| crystal | symmetry | case | experimental value | method | remark | computed smallest direct gap [eV] |
|---|---|---|---|---|---|---|
| MgAg2SiS4 | I-42m | (100) surface, 13.7 Å film | - | hybrid DFT (HSE06) | - | 2.229 |
| Ba2Se3 | P-1 | (010) surface, 4.9 Å film | - | hybrid DFT (HSE06) | - | 2.830 |
| ordered AlP0.5As0.5 | - | slab model of the (110) surface, thickness: approx. 8 Å | - | HISS+SOC | - | 2.494 |
| TlHCl2 | P21/m | - | - | HISS+SOC | - | 4.434 |
| WMoS2Te2 | P2/m | sheet, 3 layers | - | SCAN+rVV10 | - | 1.371 |
| HgSb2 (110) | I41/amd | 4.1 Å thick film | - | rMS-RPBEl | - | 0.808 |
| Mg2Pb3S3Se2 | R3m | (11-20) surface, 8.1 Å film | - | hybrid DFT (HSE06) | doubtful: the cells may differ in a second way, such as a distortion that only some of them made, so their differences needn't come from the stated change | 2.553 |
| ordered Cd0.6Zn0.4S | - | slab model of the (100) surface, approximately 8 Å thick, {110} in cubic notation, with tellurium replacing the outermost sulfur | - | sX-LDA | - | 1.643 |
| ZrSn2S2Se4 | Cm | - | - | rVV10 | doubtful: the gap is so narrow that the bands may be crossed or inverted | 0.339 |
| SrMg2H6 | P-31m | - | - | hybrid DFT (HSE06) | - | 4.027 |
| ordered Cd0.5Hg0.5O (11-20) | R-3m | 5.2 Å thick film | - | hybrid DFT (HSE06) | - | 2.410 |
| RaAgPoF | P4/nmm | - | - | DFT-PBEsol | - | 0.532 |
| scheelite-type CaMoO4 (001) | - | 11.3 Å thick film | bulk CaMoO4 (tetragonal scheelite, I41/a): band gap 3.79 eV (powder, UV-vis diffuse reflectance) | DFT (r2SCAN) | - | 3.714 |
| Cs2NaScH6 | - | slab model of the (110) surface, thickness: approx. 9 Å | - | HSEsol | - | 3.912 |
| CdHg2S3 | I-4m2 | (100) surface, 6.2 Å film | - | optB88-vdW | - | 1.090 |
| Cd2HgS3 | Cmc21 | - | - | N12-SX | - | 1.631 |
| ZnO2 (001) | Pa-3 | 4.9 Å thick film | - | TM | - | 2.393 |
| Cs2TeCl4Br2 | I4/mmm | (101) surface, 12.2 Å film | - | TASK | - | 3.358 |
| Na3BrI2 | I4/mmm | - | - | WC | - | 3.531 |
| Cs2BaCd2O4 (010) | C2/m | 4.0 Å thick film | - | DFT (LDA) | - | 1.950 |
| SnTeS4 | C2/m | - | - | r²SCAN+D3(BJ)-ATM+SOC | - | 1.246 |
| InB2P2As (11-20) | P3m1 | 3.5 Å thick film | - | HISS | - | 2.329 |
| HgZnO2 | I-42d | (110) surface, 3.5 Å film | - | DFT-PBEsol | - | 1.957 |
| ordered Hf0.5Zr0.5SSe | P21/m | - | - | HSE06+D3 | - | 1.405 |